First-principles data

triclinic NbS2Cl2 (space group P-1) / r2SCAN+rVV10 / volume: 22.0 Å³ per atom [experimental value: NbS2Cl2 (C2/m): volume = 21.90 Å³/atom (diffraction)]
rhombohedral Na2Ca3S4 (space group R-3m) / r2SCAN / volume: 22.8 Å³ per atom
TlTmS2 (space group R-3m) / r2SCAN / volume: 25.4 Å³ per atom
Rb2AgSbCl6 (space group P21/c) / r2SCAN+rVV10 / magnetization M: 0.00 μB per atom
Pd/Pd(100) at −2% strain, 505 K and 0.5 ML/s / VASP (PBE) / diffusion barrier on the terrace: 0.698 eV / log₁₀ of the island density N in cm⁻²: 12.23 / fraction of the seed layer still exposed at 1 ML: 23.9 % / atoms exchanged into the seed: 0.0 %
SiO2 in the Theta-1 (TON) structure with 0 CH2 groups at bridging sites / our DFT code (rVV10) / bulk modulus: 23.5 GPa / ε_s: 3.64 / H2O binding energy: 37.8 kJ/mol
tetragonal DyNi2BeSi (space group I4mm) / r2SCAN (remark: 4f moments left out; the magnetic order is undecided) / magnetization M: 0.11 μB per atom
orthorhombic WIr2 (space group Cmcm) / r2SCAN / theoretical density: 21.53 g/cc / E_hull (compound itself excluded from the hull): 23 meV per atom / cohesive energy (E_coh): 7.75 eV per atom / Fermi-level density of states: 0.59 per eV per atom
hexagonal Zr5Ga4(10-10) slab (space group P6_3/mcm) / r2SCAN / work function Φ: 4.52 eV
hexagonal Os4B5 (space group P6_3/mmc), interstitial H atom (H_i) / r2SCAN / binding energy of an extra hydrogen atom to the host lattice: -1.68 eV / relaxation volume of one H interstitial: 2.9 Å^3
hexagonal TmRh6P4(20-21) slab (space group P-6) / RPBE / RPBE adsorption energy of CH3: 0.47 eV / E_ads(C) from RPBE: 2.54 eV / RPBE adsorption energy difference ΔE_C − ΔE_CH3: 2.08 eV
Zr5Ir3Si (space group P63/mcm), (11-22) surface / r2SCAN / γ_surf: 1.50 J/m^2
4H polytype of SiC containing 10^18.3 Al dopant atoms/cm³ after 1700 °C growth in a 10^−1 bar hydrogen ambient with anion share 1 followed by annealing at 1200 °C / our DFT code (r2SCAN) (remark: hydrogen from H2 or its compound with the anion, whichever gives it the lower chemical potential; an upper limit) / log10 of the number of compensating elementary charges per cm³: 12
tetragonal DyNi2Sb2 (space group P4/nmm) / r2SCAN / volume: 19.1 Å³ per atom
rhombohedral NaLuO2 (space group R-3m) / HSE06 / calculated band gap: 5.58 eV
Mg2Zn5Ge4TeO18 (space group P3) / G0W0 with spin-orbit coupling / calculated band gap: 4.91 eV